Relaxed structures from a DFT study of Mn on Y's site in Y2O3 (Ia-3)

They can include metastable forms and reference structures, such as a clean host or a free molecule. Learned potentials proposed many of the starting structures, and made any amorphous part.

A periodic cell (MnO48Y31, charge -2, net moment 4 μB), relaxed in HSE06:
80
Lattice="0 0 -10.6087 0 10.6087 0 10.6087 0 0" pbc="T T T"
Y 7.952 7.616 -10.599
Y 2.589 2.953 -10.532
Mn 0.433 0.438 -10.177
O 3.922 1.395 -9.604
O 6.792 3.916 -9.581
O 1.482 6.706 -9.568
O 8.952 9.113 -9.406
O 9.535 1.5 -9.236
O 1.006 3.922 -9.217
O 6.319 6.776 -9.235
O 4.26 9.14 -9.226
O 6.705 1.043 -9.128
O 3.912 4.257 -9.107
O 9.219 6.31 -9.137
O 1.373 9.536 -9.112
Y 5.325 2.645 -8.328
Y 10.564 7.993 -8.34
Y 2.951 0.079 -8.023
Y 2.283 5.325 -7.966
Y 7.611 5.291 -7.975
Y 8.308 10.594 -7.982
Y 0.077 2.589 -7.658
Y 5.291 7.974 -7.62
O 9.229 4.249 -6.812
O 3.92 6.354 -6.798
O 6.673 9.564 -6.792
O 1.393 1.007 -6.689
O 4.256 1.504 -6.699
O 6.353 3.814 -6.69
O 1.029 6.791 -6.696
O 9.574 9.116 -6.648
O 1.503 3.913 -6.355
O 6.786 6.68 -6.359
O 3.798 9.23 -6.362
O 9.139 1.385 -6.35
Y 2.644 2.283 -5.286
Y 7.972 2.991 -5.319
Y 5.298 5.299 -5.312
Y 10.597 5.292 -5.33
Y 2.635 7.611 -5.32
Y 7.953 8.301 -5.31
Y 5.28 10.598 -5.319
Y 10.595 10.606 -5.283
O 6.775 1.375 -4.291
O 3.812 3.921 -4.257
O 9.099 6.662 -4.284
O 1.474 9.22 -4.301
O 1.043 1.483 -3.905
O 9.563 3.818 -3.938
O 4.25 6.787 -3.932
O 6.325 9.1 -3.949
O 3.914 1.03 -3.819
O 6.678 4.251 -3.824
O 1.374 6.32 -3.835
O 9.21 9.538 -3.809
Y 5.29 2.636 -2.999
Y 0.011 7.953 -2.996
Y 7.614 0.011 -2.658
Y 8.3 5.3 -2.657
Y 2.989 5.292 -2.637
Y 2.269 10.566 -2.618
Y 10.592 2.627 -2.303
Y 5.299 7.954 -2.309
O 9.112 1.203 -1.656
O 1.383 4.26 -1.471
O 6.662 6.327 -1.511
O 1.204 8.953 -1.499
O 3.961 9.574 -1.496
O 6.309 1.475 -1.391
O 4.249 3.799 -1.381
O 9.537 6.802 -1.401
O 1.5 1.374 -1.075
O 6.8 9.21 -1.073
O 9.114 3.961 -1.037
O 3.818 6.673 -1.047
Y 7.991 2.27 -0.045
Y 5.292 5.281 -0.013
Y 10.605 5.328 -0.016
Y 2.627 8.308 -0.017
Y 5.327 10.595 -0.005

A periodic cell (MnO48Y31, charge +4, net moment 4 μB), relaxed in HSE06 with forces of up to 0.13 eV/Å left:
80
Lattice="0 0 -10.6087 0 10.6087 0 10.6087 0 0" pbc="T T T"
Y 5.308 0.035 -10.607
Y 8.04 2.244 -10.573
Y 2.661 3.054 -10.516
Mn 10.587 10.5 -10.504
O 9.306 9.32 -9.789
O 3.804 1.405 -9.603
O 6.833 3.896 -9.598
O 1.506 6.732 -9.584
O 9.787 1.235 -9.311
O 4.159 9.139 -9.251
O 1.238 9.758 -9.282
O 1.036 3.863 -9.213
O 9.237 6.413 -9.15
O 6.348 6.793 -9.214
O 6.734 1.031 -9.096
O 3.926 4.278 -9.125
Y 0.021 7.97 -8.354
Y 5.328 2.653 -8.314
Y 7.657 5.269 -8.056
Y 2.963 0.071 -7.969
Y 8.371 10.572 -7.99
Y 2.301 5.322 -7.946
Y 5.179 7.986 -7.701
Y 0.05 2.631 -7.625
O 9.235 4.24 -6.836
O 6.686 9.4 -6.842
O 1.393 1.052 -6.745
O 4.27 1.493 -6.701
O 6.352 3.867 -6.716
O 3.935 6.375 -6.73
O 1.033 6.819 -6.712
O 9.597 9.136 -6.727
O 9.114 1.368 -6.423
O 3.758 9.259 -6.385
O 1.489 3.924 -6.349
O 6.882 6.686 -6.327
Y -0.001 0.03 -5.304
Y 2.657 2.302 -5.289
Y 7.954 2.979 -5.342
Y 5.256 5.176 -5.331
Y 10.589 5.304 -5.335
Y 2.557 7.667 -5.342
Y 8.029 8.361 -5.272
Y 5.283 10.601 -5.295
O 6.815 1.349 -4.253
O 9.107 6.699 -4.266
O 3.817 3.935 -4.244
O 1.473 9.243 -4.188
O 9.537 3.805 -3.938
O 4.27 6.899 -3.935
O 6.366 9.121 -3.901
O 3.92 1.03 -3.798
O 1.056 1.503 -3.846
O 6.662 4.251 -3.85
O 1.4 6.364 -3.808
O 9.242 9.581 -3.822
Y 5.336 2.623 -2.97
Y 10.575 7.967 -2.952
Y 8.268 5.303 -2.667
Y 2.255 10.602 -2.664
Y 2.912 5.198 -2.621
Y 7.652 10.581 -2.64
Y 10.539 2.704 -2.344
Y 5.336 8.037 -2.242
O 1.368 4.145 -1.489
O 6.685 6.386 -1.479
O 3.873 9.609 -1.476
O 6.487 1.491 -1.368
O 4.237 3.784 -1.358
O 9.555 6.752 -1.395
O 9.497 0.869 -1.307
O 3.766 6.699 -1.184
O 0.834 9.274 -1.238
O 9.109 3.884 -1.056
O 6.78 9.253 -1.022
O 1.203 1.196 -0.727
Y 2.587 8.365 -0.055
Y 5.324 5.291 -0.032
Y 10.597 5.309 -0.001
Y 7.973 7.621 -0.043

A periodic cell (MnO48Y31, charge +4, net moment 6 μB), relaxed in HSE06 with forces of up to 0.13 eV/Å left:
80
Lattice="0 0 -10.6087 0 10.6087 0 10.6087 0 0" pbc="T T T"
Y 8.036 2.254 -10.563
Y 2.647 3.033 -10.523
Mn 10.595 10.506 -10.503
O 9.317 9.315 -9.778
O 3.814 1.405 -9.599
O 6.828 3.893 -9.607
O 1.514 6.738 -9.58
O 9.779 1.234 -9.312
O 4.164 9.144 -9.254
O 1.244 9.78 -9.299
O 1.038 3.864 -9.212
O 6.355 6.791 -9.182
O 6.733 1.038 -9.108
O 3.92 4.273 -9.124
O 9.244 6.411 -9.145
Y 0.026 7.977 -8.354
Y 5.322 2.644 -8.316
Y 7.666 5.248 -8.054
Y 2.96 0.075 -7.974
Y 8.361 10.576 -7.987
Y 2.307 5.323 -7.946
Y 5.185 8.023 -7.696
Y 0.048 2.629 -7.627
O 1.391 1.053 -6.754
O 9.238 4.233 -6.836
O 6.681 9.434 -6.831
O 4.258 1.496 -6.702
O 6.357 3.839 -6.718
O 3.963 6.384 -6.718
O 1.043 6.822 -6.711
O 9.598 9.137 -6.727
O 9.116 1.368 -6.418
O 1.492 3.927 -6.352
O 3.75 9.263 -6.388
O 6.927 6.616 -6.283
Y 0.003 0.028 -5.309
Y 5.274 0.001 -5.303
Y 2.651 2.3 -5.286
Y 7.959 2.972 -5.341
Y 5.263 5.15 -5.331
Y 10.589 5.307 -5.336
Y 2.558 7.668 -5.334
Y 8.014 8.383 -5.29
O 6.809 1.351 -4.253
O 9.086 6.702 -4.278
O 3.814 3.927 -4.242
O 1.468 9.243 -4.184
O 1.046 1.508 -3.857
O 9.539 3.812 -3.937
O 4.28 6.886 -3.928
O 6.364 9.134 -3.896
O 3.914 1.031 -3.792
O 6.662 4.241 -3.841
O 1.386 6.362 -3.812
O 9.235 9.589 -3.827
Y 5.329 2.621 -2.968
Y 10.566 7.969 -2.958
Y 8.264 5.301 -2.666
Y 7.629 10.568 -2.666
Y 2.234 0.005 -2.649
Y 2.912 5.198 -2.629
Y 10.559 2.714 -2.338
Y 5.337 8.036 -2.241
O 1.368 4.162 -1.491
O 6.68 6.383 -1.463
O 3.875 9.614 -1.476
O 6.509 1.491 -1.375
O 4.234 3.78 -1.353
O 9.552 6.752 -1.398
O 9.54 0.831 -1.284
O 3.761 6.702 -1.205
O 0.829 9.256 -1.237
O 9.116 3.88 -1.052
O 6.786 9.255 -1.021
O 1.154 1.219 -0.79
Y 2.585 8.371 -0.057
Y 5.31 0.041 -0.004
Y 5.316 5.286 -0.021
Y 10.604 5.315 -0.002
Y 7.979 7.621 -0.039

A periodic cell (MnO48Y31, charge +4), relaxed in DD-RSH-CAM with forces of up to 0.15 eV/Å left:
80
Lattice="0 0 -10.6087 0 10.6087 0 10.6087 0 0" pbc="T T T"
Y 7.908 2.25 -10.579
Y 5.278 5.28 -10.606
Y 10.597 5.307 -10.601
Y 5.295 10.597 -10.601
Y 2.688 3.03 -10.534
O 9.29 10.084 -9.667
O 3.848 1.397 -9.569
O 6.82 3.896 -9.578
O 1.456 6.768 -9.555
O 1.148 9.876 -9.571
O 9.695 0.853 -9.414
O 6.32 6.784 -9.251
O 0.981 3.809 -9.207
O 4.129 9.135 -9.233
O 6.71 1.068 -9.088
O 3.887 4.259 -9.122
O 9.205 6.582 -9.127
Y 5.319 2.682 -8.284
Y 0.02 7.974 -8.276
Y 3.026 0.087 -7.929
Y 2.298 5.343 -7.943
Y 7.603 5.331 -7.944
Y 8.185 0.04 -7.757
Y 5.243 7.934 -7.61
Y 0.092 2.707 -7.503
O 1.397 1.039 -6.761
O 9.247 4.278 -6.801
O 3.886 6.349 -6.776
O 6.636 9.532 -6.759
O 4.254 1.475 -6.697
O 6.367 3.838 -6.697
O 1.014 6.834 -6.715
O 9.515 9.138 -6.741
O 9.146 1.425 -6.392
O 6.754 6.685 -6.375
O 3.776 9.241 -6.361
O 1.482 3.925 -6.341
Y 2.69 2.321 -5.275
Y 7.943 3.014 -5.306
Y 5.298 5.299 -5.301
Y 10.598 5.322 -5.289
Y 2.648 7.604 -5.288
Y 7.917 8.256 -5.31
Y 0.005 10.602 -5.295
Y 5.287 10.591 -5.284
O 6.821 1.348 -4.252
O 3.842 3.905 -4.236
O 9.109 6.674 -4.242
O 1.468 9.213 -4.214
O 1.075 1.473 -3.867
O 9.583 3.793 -3.897
O 4.234 6.771 -3.915
O 6.356 9.112 -3.892
O 9.21 9.551 -3.863
O 3.939 1.051 -3.815
O 6.699 4.239 -3.822
O 1.357 6.354 -3.799
Y 5.34 2.653 -2.99
Y 10.533 7.93 -3.032
Y 2.355 10.589 -2.759
Y 8.302 5.25 -2.663
Y 2.99 5.274 -2.661
Y 7.6 10.505 -2.68
Y 0.013 2.676 -2.311
Y 5.266 7.922 -2.326
O 1.375 4.168 -1.456
O 6.678 6.318 -1.483
O 3.886 9.546 -1.496
O 6.487 1.452 -1.376
O 4.249 3.781 -1.359
O 9.55 6.753 -1.382
O 0.877 9.368 -1.362
O 9.603 0.691 -1.274
O 9.139 3.802 -1.026
O 3.784 6.684 -1.048
O 6.768 9.191 -1.02
O 1.43 1.185 -0.872
Mn 0.312 0.037 -0.303
Y 7.839 7.519 -0.105
Y 2.673 8.309 -0.044

A periodic cell (MnO48Y31, charge +4, net moment 2 μB), relaxed in DD-RSH-CAM with forces of up to 0.22 eV/Å left:
80
Lattice="0 0 -10.6087 0 10.6087 0 10.6087 0 0" pbc="T T T"
Y 7.798 2.365 -10.584
Y 0.003 5.319 -10.59
Y 5.244 5.292 -10.601
Y 5.292 10.588 -10.593
Y 2.668 2.991 -10.543
O 9.32 10.021 -9.751
O 9.641 0.824 -9.63
O 3.866 1.394 -9.556
O 6.783 3.935 -9.566
O 1.482 6.727 -9.54
O 1.315 9.772 -9.411
O 0.972 3.795 -9.202
O 6.317 6.787 -9.245
O 4.203 9.133 -9.227
O 6.733 1.094 -9.092
O 3.877 4.247 -9.111
O 9.214 6.589 -9.126
Y 5.291 2.681 -8.261
Y 0.07 7.963 -8.264
Y 3.007 0.061 -7.959
Y 2.312 5.332 -7.931
Y 7.599 5.36 -7.932
Y 8.187 0.032 -7.777
Y 5.25 7.943 -7.605
Y 0.099 2.741 -7.481
O 1.386 1.052 -6.762
O 9.24 4.297 -6.795
O 3.894 6.355 -6.773
O 9.521 9.147 -6.754
O 6.646 9.555 -6.768
O 4.244 1.485 -6.686
O 6.364 3.856 -6.694
O 1.028 6.835 -6.694
O 9.132 1.429 -6.439
O 6.763 6.702 -6.361
O 3.772 9.241 -6.367
O 1.48 3.937 -6.323
Y 0.013 0.001 -5.293
Y 2.682 2.311 -5.273
Y 7.932 3.022 -5.314
Y 5.291 5.31 -5.296
Y 10.595 5.342 -5.281
Y 2.65 7.617 -5.275
Y 7.924 8.271 -5.312
Y 5.256 10.602 -5.296
O 6.794 1.357 -4.276
O 3.834 3.908 -4.239
O 9.107 6.698 -4.234
O 1.459 9.227 -4.199
O 1.061 1.477 -3.869
O 9.58 3.813 -3.905
O 4.232 6.777 -3.912
O 6.334 9.105 -3.917
O 3.92 1.048 -3.801
O 6.696 4.244 -3.827
O 1.354 6.362 -3.79
O 9.21 9.584 -3.834
Y 5.316 2.662 -3.004
Y 10.549 7.94 -3.001
Y 2.993 5.282 -2.657
Y 8.296 5.261 -2.668
Y 7.535 10.509 -2.721
Y 2.335 10.6 -2.694
Y 0.053 2.721 -2.331
Y 5.261 7.92 -2.322
O 9.591 0.628 -1.509
O 1.381 4.2 -1.453
O 6.672 6.312 -1.478
O 3.904 9.546 -1.485
O 6.471 1.466 -1.389
O 4.244 3.773 -1.356
O 9.537 6.737 -1.38
O 0.94 9.248 -1.297
O 3.796 6.675 -1.054
O 9.145 3.782 -1.029
O 6.771 9.193 -1.03
O 1.431 1.196 -0.863
Mn 0.34 10.526 -0.176
Y 7.835 7.512 -0.106
Y 2.701 8.297 -0.015

A periodic cell (MnO48Y31, charge +2, net moment 2 μB), relaxed in DD-RSH-CAM:
80
Lattice="0 0 -10.6087 0 10.6087 0 10.6087 0 0" pbc="T T T"
Mn 10.595 0.019 -10.593
Y 2.645 2.984 -10.56
Y 2.735 8.293 -10.589
O 9.295 9.416 -9.75
O 3.846 1.391 -9.562
O 6.79 3.933 -9.559
O 1.495 6.729 -9.567
O 1.279 9.727 -9.423
O 9.594 1.513 -9.227
O 1.037 3.846 -9.206
O 6.359 6.818 -9.243
O 4.222 9.141 -9.209
O 6.716 1.058 -9.13
O 3.905 4.255 -9.127
O 9.234 6.448 -9.149
Y 0.023 8.007 -8.382
Y 5.311 2.672 -8.294
Y 2.999 0.051 -7.971
Y 2.31 5.347 -7.953
Y 7.614 5.339 -7.96
Y 8.295 10.562 -7.966
Y 5.288 7.953 -7.608
Y 0.087 2.721 -7.542
O 1.391 1.04 -6.766
O 9.246 4.266 -6.804
O 3.915 6.367 -6.78
O 6.69 9.564 -6.807
O 4.245 1.482 -6.694
O 6.366 3.837 -6.697
O 1.044 6.831 -6.704
O 9.563 9.135 -6.743
O 9.133 1.385 -6.461
O 6.775 6.699 -6.363
O 3.791 9.243 -6.357
O 1.5 3.929 -6.342
Y 10.605 0.003 -5.305
Y 2.667 2.305 -5.278
Y 7.957 2.993 -5.323
Y 5.303 5.304 -5.307
Y 10.607 5.303 -5.31
Y 2.651 7.611 -5.291
Y 7.939 8.304 -5.335
Y 5.303 10.607 -5.306
O 6.813 1.365 -4.254
O 3.831 3.909 -4.253
O 9.101 6.671 -4.28
O 1.477 9.224 -4.14
O 1.043 1.477 -3.872
O 9.562 3.778 -3.912
O 4.241 6.772 -3.916
O 6.361 9.126 -3.918
O 9.214 9.567 -3.85
O 3.913 1.045 -3.803
O 6.69 4.242 -3.834
O 1.359 6.336 -3.82
Y 10.522 7.882 -3.079
Y 5.319 2.657 -3.005
Y 2.991 5.271 -2.655
Y 8.295 5.261 -2.662
Y 2.313 0.05 -2.646
Y 7.61 10.558 -2.639
Y 5.294 7.939 -2.318
Y 10.586 2.606 -2.232
O 1.371 4.17 -1.466
O 6.701 6.356 -1.486
O 3.891 9.557 -1.479
O 6.389 1.473 -1.398
O 4.244 3.79 -1.372
O 9.564 6.763 -1.411
O 1.043 9.035 -1.411
O 9.319 0.873 -1.193
O 3.819 6.675 -1.055
O 6.759 9.219 -1.052
O 9.114 3.877 -1.044
O 1.305 1.208 -0.864
Y 7.957 7.623 -0.055
Y 5.304 0.001 -0.001
Y 7.877 2.314 -0.019
Y -0.001 5.307 -0.004
Y 5.303 5.303 -0.002

A periodic cell (MnO48Y31, charge +1, net moment 3 μB), relaxed in DD-RSH-CAM with forces of up to 0.17 eV/Å left:
80
Lattice="0 0 -10.6087 0 10.6087 0 10.6087 0 0" pbc="T T T"
Y 7.992 2.237 -10.596
Y 2.64 2.993 -10.554
O 9.304 9.342 -9.779
O 3.86 1.395 -9.57
O 6.818 3.908 -9.565
O 1.476 6.748 -9.575
O 9.782 1.3 -9.347
O 1.261 9.783 -9.311
O 1.04 3.861 -9.216
O 6.359 6.812 -9.246
O 4.18 9.14 -9.231
O 6.748 1.036 -9.133
O 3.916 4.256 -9.122
O 9.227 6.425 -9.144
Y 0.014 7.993 -8.373
Y 5.331 2.664 -8.31
Y 2.992 0.056 -7.972
Y 7.613 5.325 -7.963
Y 8.369 10.587 -7.997
Y 2.3 5.332 -7.947
Y 0.056 2.64 -7.618
Y 5.283 7.962 -7.618
O 9.242 4.246 -6.816
O 3.912 6.364 -6.779
O 6.699 9.563 -6.821
O 1.394 1.041 -6.75
O 4.256 1.489 -6.694
O 6.363 3.831 -6.698
O 1.045 6.819 -6.702
O 9.572 9.13 -6.748
O 9.138 1.38 -6.431
O 1.489 3.918 -6.355
O 6.774 6.694 -6.366
O 3.793 9.243 -6.365
Y 10.606 0.001 -5.306
Y 2.663 2.301 -5.28
Y 7.96 2.994 -5.326
Y 5.303 5.303 -5.307
Y 10.606 5.305 -5.308
Y 2.647 7.615 -5.286
Y 7.944 8.306 -5.334
Y 5.302 10.607 -5.306
O 6.812 1.365 -4.25
O 9.117 6.69 -4.258
O 3.83 3.913 -4.247
O 1.467 9.229 -4.187
O 1.036 1.477 -3.863
O 9.562 3.79 -3.911
O 4.245 6.776 -3.917
O 6.352 9.118 -3.921
O 9.213 9.566 -3.862
O 3.907 1.046 -3.792
O 6.694 4.245 -3.835
O 1.365 6.36 -3.799
Y 5.324 2.647 -2.997
Y 10.555 7.967 -2.994
Y 8.305 5.276 -2.666
Y 2.236 0.015 -2.617
Y 2.993 5.285 -2.649
Y 7.615 10.554 -2.643
Y 5.275 7.945 -2.305
Y 10.588 2.614 -2.241
O 1.38 4.18 -1.471
O 6.689 6.353 -1.493
O 3.862 9.574 -1.48
O 6.424 1.468 -1.383
O 4.245 3.794 -1.368
O 9.565 6.748 -1.397
O 9.341 0.831 -1.305
O 0.834 9.302 -1.272
O 9.13 3.862 -1.037
O 3.789 6.7 -1.047
O 6.747 9.213 -1.045
O 1.296 1.262 -0.826
Y 7.966 7.617 -0.057
Mn 0 0.002 0
Y 5.304 -0.001 -0.002
Y 0 5.305 -0.004
Y 5.303 5.303 -0.004
Y 2.612 8.371 -0.023

A periodic cell (MnO48Y31, net moment 4 μB), relaxed in DD-RSH-CAM:
80
Lattice="0 0 -10.6087 0 10.6087 0 10.6087 0 0" pbc="T T T"
Y 7.984 2.267 -10.557
Y 2.629 2.978 -10.572
O 9.27 9.364 -9.737
O 3.837 1.395 -9.568
O 6.792 3.925 -9.555
O 1.477 6.732 -9.575
O 1.281 9.749 -9.316
O 9.537 1.543 -9.166
O 1.045 3.855 -9.216
O 6.362 6.814 -9.244
O 4.205 9.141 -9.23
O 6.68 1.037 -9.119
O 3.908 4.256 -9.129
O 9.228 6.419 -9.14
Y 0.013 8.023 -8.386
Y 5.307 2.661 -8.305
Y 2.978 0.036 -7.99
Y 8.352 0.037 -7.988
Y 2.293 5.327 -7.955
Y 7.609 5.325 -7.959
Y 0 2.657 -7.604
Y 5.292 7.974 -7.621
O 1.383 1.048 -6.769
O 9.223 4.269 -6.788
O 3.92 6.358 -6.792
O 6.692 9.569 -6.803
O 4.243 1.486 -6.694
O 6.355 3.829 -6.69
O 1.04 6.821 -6.713
O 9.567 9.143 -6.748
O 6.776 6.697 -6.364
O 3.804 9.238 -6.373
O 9.129 1.385 -6.337
O 1.496 3.935 -6.341
Y 5.303 -0.001 -5.306
Y 10.607 0 -5.307
Y 2.65 2.294 -5.282
Y 7.958 2.998 -5.301
Y 5.303 5.304 -5.307
Y 10.607 5.304 -5.308
Y 2.649 7.61 -5.312
Y 7.957 8.314 -5.332
O 9.11 6.673 -4.272
O 1.476 9.224 -4.278
O 6.801 1.37 -4.241
O 3.829 3.911 -4.25
O 1.04 1.465 -3.866
O 9.567 3.787 -3.9
O 4.252 6.779 -3.924
O 6.364 9.122 -3.92
O 3.914 1.04 -3.81
O 6.686 4.25 -3.821
O 1.383 6.338 -3.827
O 9.224 9.56 -3.845
Y 5.315 2.635 -2.993
Y -0.001 7.95 -3.01
Y 2.998 5.285 -2.653
Y 8.313 5.28 -2.658
Y 2.254 10.57 -2.626
Y 7.628 10.572 -2.624
Y 5.299 7.948 -2.309
Y 10.592 2.585 -2.228
O 1.379 4.188 -1.475
O 6.699 6.352 -1.484
O 3.927 9.572 -1.494
O 6.401 1.467 -1.383
O 4.244 3.794 -1.371
O 9.56 6.753 -1.398
O 1.071 9.062 -1.45
O 9.324 0.86 -1.297
O 3.816 6.683 -1.058
O 9.13 3.876 -1.038
O 6.769 9.214 -1.046
O 1.336 1.244 -0.876
Y 2.621 8.341 -0.058
Y 5.304 0 -0.002
Mn 10.607 0.001 -0.001
Y 0 5.305 -0.003
Y 5.303 5.304 -0.003
Y 7.978 7.63 -0.041

A periodic cell (MnO48Y31, charge -1, net moment 5 μB), relaxed in DD-RSH-CAM with forces of up to 0.10 eV/Å left:
80
Lattice="0 0 -10.6087 0 10.6087 0 10.6087 0 0" pbc="T T T"
O 3.831 1.388 -9.562
O 6.791 3.917 -9.564
O 1.48 6.688 -9.571
O 9.112 9.213 -9.561
O 9.553 1.5 -9.214
O 1.049 3.833 -9.223
O 6.35 6.788 -9.229
O 4.264 9.132 -9.227
O 6.688 1.041 -9.13
O 3.923 4.261 -9.123
O 9.223 6.343 -9.137
O 1.399 9.551 -9.109
Y 5.308 2.65 -8.316
Y 0 7.996 -8.345
Y 2.294 5.309 -7.961
Y 7.608 5.305 -7.968
Y 2.985 10.607 -7.977
Y 8.342 10.604 -8.001
Y 10.608 2.634 -7.625
Y 5.306 7.966 -7.613
O 1.388 1.05 -6.778
O 9.224 4.255 -6.793
O 3.92 6.355 -6.789
O 6.69 9.563 -6.793
O 4.261 1.488 -6.687
O 6.355 3.821 -6.69
O 1.046 6.792 -6.694
O 9.569 9.129 -6.691
O 6.784 6.686 -6.356
O 3.818 9.225 -6.356
O 9.131 1.385 -6.348
O 1.487 3.924 -6.35
Y 10.606 0.001 -5.306
Y 2.649 2.295 -5.301
Y 7.965 2.998 -5.304
Y 5.302 5.303 -5.308
Y 10.606 5.306 -5.308
Y 2.643 7.61 -5.306
Y 7.958 8.313 -5.316
Y 5.302 10.607 -5.305
O 6.787 1.382 -4.26
O 3.82 3.921 -4.256
O 9.118 6.685 -4.262
O 1.473 9.224 -4.268
O 1.04 1.481 -3.922
O 9.563 3.818 -3.92
O 4.254 6.785 -3.925
O 6.348 9.119 -3.926
O 3.915 1.047 -3.819
O 6.686 4.255 -3.826
O 1.381 6.351 -3.823
O 9.218 9.556 -3.835
Y 5.304 2.643 -3.002
Y 0.002 7.973 -2.988
Y 8.312 5.296 -2.652
Y 2.264 0.001 -2.615
Y 7.622 0.003 -2.637
Y 2.998 5.306 -2.644
Y 10.602 2.611 -2.269
Y 5.295 7.959 -2.297
O 9.209 1.053 -1.501
O 1.383 4.263 -1.48
O 6.684 6.349 -1.491
O 3.919 9.57 -1.482
O 6.341 1.474 -1.387
O 4.254 3.818 -1.386
O 9.555 6.777 -1.391
O 1.051 9.111 -1.399
O 1.497 1.397 -1.056
O 6.776 9.22 -1.054
O 9.128 3.92 -1.041
O 3.817 6.691 -1.048
Mn -0.001 0.001 -0.002
Y 7.995 2.266 -0.002
Y 2.632 2.986 -0.003
Y 0 5.305 -0.004
Y 5.304 5.303 -0.004
Y 7.973 7.623 0.001
Y 2.61 8.342 -0.006
Y 5.304 10.607 -0.001

A periodic cell (MnO48Y31, charge +4, net moment 4 μB), relaxed in DD-RSH-CAM:
80
Lattice="0 0 -10.6087 0 10.6087 0 10.6087 0 0" pbc="T T T"
Mn 10.409 0.004 -10.583
Y 7.97 2.247 -10.607
Y 2.715 3.079 -10.516
O 9.258 9.365 -9.805
O 3.843 1.41 -9.588
O 6.826 3.89 -9.599
O 1.473 6.775 -9.565
O 9.732 1.269 -9.359
O 1.131 9.908 -9.265
O 1.054 3.88 -9.218
O 9.232 6.397 -9.163
O 6.373 6.796 -9.178
O 4.11 9.139 -9.238
O 6.722 1.03 -9.126
O 3.938 4.281 -9.117
Y 5.346 2.669 -8.309
Y 10.576 7.889 -8.325
Y 7.663 5.226 -8.062
Y 8.33 10.585 -7.98
Y 3.059 0.117 -7.914
Y 2.309 5.337 -7.938
Y 5.187 8.017 -7.699
Y 0.061 2.656 -7.624
O 1.405 1.03 -6.783
O 9.249 4.241 -6.831
O 3.958 6.387 -6.785
O 9.596 9.147 -6.75
O 6.695 9.442 -6.826
O 4.28 1.497 -6.69
O 6.373 3.862 -6.719
O 1.046 6.808 -6.701
O 9.137 1.374 -6.438
O 1.49 3.912 -6.355
O 3.796 9.261 -6.369
O 6.955 6.629 -6.301
Y 0.016 0.016 -5.321
Y 2.662 2.304 -5.277
Y 7.946 2.99 -5.347
Y 5.211 5.217 -5.286
Y 10.606 5.317 -5.321
Y 2.653 7.616 -5.281
Y 8.031 8.402 -5.273
Y 5.318 10.597 -5.288
O 6.815 1.362 -4.254
O 9.103 6.717 -4.268
O 3.816 3.894 -4.243
O 1.491 9.221 -4.16
O 9.546 3.813 -3.933
O 6.673 4.253 -3.858
O 4.243 6.747 -3.927
O 6.386 9.132 -3.912
O 3.916 1.023 -3.803
O 1.056 1.475 -3.847
O 1.353 6.362 -3.789
O 9.251 9.59 -3.837
Y 5.335 2.635 -2.987
Y 10.562 7.955 -2.969
Y 2.982 5.273 -2.656
Y 8.267 5.305 -2.676
Y 2.291 10.584 -2.695
Y 7.611 10.561 -2.639
Y 10.529 2.705 -2.37
Y 5.298 7.939 -2.34
O 1.372 4.105 -1.492
O 6.689 6.37 -1.478
O 3.867 9.55 -1.504
O 6.429 1.464 -1.385
O 4.265 3.82 -1.368
O 9.559 6.759 -1.402
O 9.373 0.829 -1.287
O 9.113 3.867 -1.074
O 3.795 6.688 -1.056
O 0.868 9.367 -1.099
O 6.739 9.214 -1.047
O 1.268 1.233 -0.643
Y 7.947 7.619 -0.061
Y 2.685 8.268 -0.08
Y 5.303 0.013 -0.032
Y 5.325 5.305 -0.016
Y 10.605 5.291 -0.03

A periodic cell (MnO48Y31, charge +4, net moment 2 μB), relaxed in HSE06 with forces of up to 0.12 eV/Å left:
80
Lattice="0 0 -10.6087 0 10.6087 0 10.6087 0 0" pbc="T T T"
Y 7.815 2.355 -10.584
Y 0 5.318 -10.586
Y 5.249 5.293 -10.596
Y 5.29 10.593 -10.592
Y 2.666 2.985 -10.549
O 9.308 10.007 -9.755
O 9.633 0.816 -9.636
O 3.858 1.391 -9.559
O 6.799 3.938 -9.565
O 1.484 6.728 -9.544
O 1.302 9.788 -9.414
O 0.963 3.778 -9.213
O 6.321 6.8 -9.245
O 4.202 9.127 -9.229
O 6.729 1.088 -9.087
O 3.878 4.247 -9.106
O 9.218 6.596 -9.116
Y 5.292 2.68 -8.261
Y 0.074 7.984 -8.266
Y 3 0.059 -7.963
Y 2.307 5.33 -7.936
Y 7.609 5.363 -7.934
Y 8.175 0.024 -7.772
Y 5.246 7.94 -7.607
Y 0.092 2.728 -7.496
O 1.379 1.043 -6.772
O 9.245 4.294 -6.811
O 3.894 6.347 -6.779
O 6.638 9.547 -6.769
O 4.245 1.487 -6.685
O 6.364 3.851 -6.694
O 1.025 6.844 -6.692
O 9.521 9.144 -6.739
O 9.125 1.423 -6.435
O 6.77 6.701 -6.355
O 3.759 9.241 -6.365
O 1.482 3.932 -6.329
Y 0.017 0.003 -5.292
Y 2.681 2.312 -5.276
Y 7.934 3.02 -5.315
Y 5.293 5.308 -5.297
Y 10.594 5.337 -5.287
Y 2.65 7.616 -5.275
Y 7.923 8.269 -5.302
Y 5.257 10.598 -5.294
O 6.801 1.359 -4.279
O 3.827 3.913 -4.245
O 9.103 6.695 -4.233
O 1.464 9.225 -4.205
O 1.063 1.482 -3.879
O 9.581 3.805 -3.912
O 4.238 6.783 -3.914
O 6.338 9.104 -3.911
O 3.926 1.047 -3.794
O 6.695 4.251 -3.818
O 1.353 6.354 -3.786
O 9.221 9.597 -3.806
Y 5.316 2.666 -3
Y 10.558 7.932 -2.996
Y 2.989 5.28 -2.656
Y 8.3 5.261 -2.66
Y 7.537 10.528 -2.705
Y 2.337 10.6 -2.695
Y 0.05 2.707 -2.333
Y 5.268 7.923 -2.318
O 9.577 0.641 -1.516
O 1.377 4.204 -1.456
O 6.677 6.315 -1.477
O 3.91 9.551 -1.491
O 6.459 1.481 -1.383
O 4.248 3.769 -1.353
O 9.547 6.75 -1.371
O 0.942 9.223 -1.309
O 3.791 6.671 -1.05
O 9.143 3.789 -1.024
O 6.781 9.21 -1.02
O 1.434 1.196 -0.867
Mn 0.334 10.517 -0.202
Y 7.844 7.531 -0.101
Y 2.696 8.295 -0.019
